ScNi4Zn in F-43m / r2SCAN meta-GGA / volume per atom: 12.5 Å³/atom
NaBaSnSbO6 in F-43m / HSE06 hybrid DFT / volume per atom: 13.0 Å³/atom
Hf2Ti in P-6m2 / r2SCAN meta-GGA / volume per atom: 20.5 Å³/atom
Cd2Sn2Sb3As in C2 / r²SCAN+rVV10 / volume per atom: 32.7 Å³/atom
NiCd2 in I4/mcm / DFT (PBEsol) / volume per atom: 17.0 Å³/atom
Si3N4 in P63/m / r2SCAN meta-GGA / volume per atom: 10.8 Å³/atom [measured: Si3N4 (P63): volume 10.36 Å³/atom (diffraction)]
EuBi6Ge5Te15 in P31m / r²SCAN+rVV10 / volume per atom: 31.9 Å³/atom
Cs3VSe4 in Pnma / r²SCAN+rVV10 / volume per atom: 37.1 Å³/atom
Sc2Se3 in R-3m / r²SCAN+rVV10 / volume per atom: 24.1 Å³/atom
MgCd3Te4 in I-42m / r2SCAN meta-GGA / volume per atom: 34.8 Å³/atom
CsLi3Ba3Pt3 in P4/nmm / r²SCAN+rVV10 / volume per atom: 30.6 Å³/atom
LiHfSnP3 in P-3m1 / r²SCAN+rVV10 / volume per atom: 21.1 Å³/atom
Co2ZrGe in Fm-3m / r2SCAN meta-GGA / volume per atom: 13.7 Å³/atom
CuZn2AlTe4 in I-42m / r2SCAN meta-GGA / volume per atom: 28.0 Å³/atom
AlVO4 in Cmcm / HSE06 hybrid DFT / volume per atom: 10.8 Å³/atom
MgSeO4 in Cmcm / r2SCAN meta-GGA / volume per atom: 12.1 Å³/atom
orthorhombic PrAlO3 / r2SCAN meta-GGA / volume per atom: 10.8 Å³/atom [measured: PrAlO3 (R-3c): volume 10.78 Å³/atom (diffraction)]
Ca2(C2)(CN2) in C2/m / DFT (PBEsol) / volume per atom: 15.0 Å³/atom
Na2Rh4SiAs3 in P-4m2, no spin / r2SCAN meta-GGA / volume per atom: 17.1 Å³/atom
CuGaI4 in I-4 / r2SCAN meta-GGA / volume per atom: 37.8 Å³/atom [measured: volume 35.91 Å³/atom (diffraction)]
SbB3O6 in Pa-3 / r2SCAN meta-GGA / volume per atom: 18.1 Å³/atom
rock-salt MgS in Fm-3m / r2SCAN meta-GGA / volume per atom: 17.6 Å³/atom [measured: volume 17.61 Å³/atom (diffraction)]
Ga38As33 in P31m / r²SCAN+rVV10 / volume per atom: 22.4 Å³/atom
BiO(NO3) in P21/m / optB86b-vdW / volume per atom: 15.8 Å³/atom
Ti3AlC4 in Pm-3m / r2SCAN meta-GGA / volume per atom: 10.0 Å³/atom
Ba2GaSbO6 in Fm-3m / r2SCAN meta-GGA / volume per atom: 13.1 Å³/atom
K13Ag2P5 in P63/mmc / r²SCAN+rVV10 / volume per atom: 32.5 Å³/atom
Hf3Os4Ga in Im-3m / r2SCAN meta-GGA / volume per atom: 16.2 Å³/atom
La2MgNiO6 in R-3 / r2SCAN meta-GGA / volume per atom: 11.4 Å³/atom
B25C6N25 in Cm / HSE06 hybrid DFT / volume per atom: 10.9 Å³/atom
In2Se in R-3m / r²SCAN+rVV10 / volume per atom: 26.6 Å³/atom
CsGdO2 in P63/mmc / HSE06 hybrid DFT / volume per atom: 19.1 Å³/atom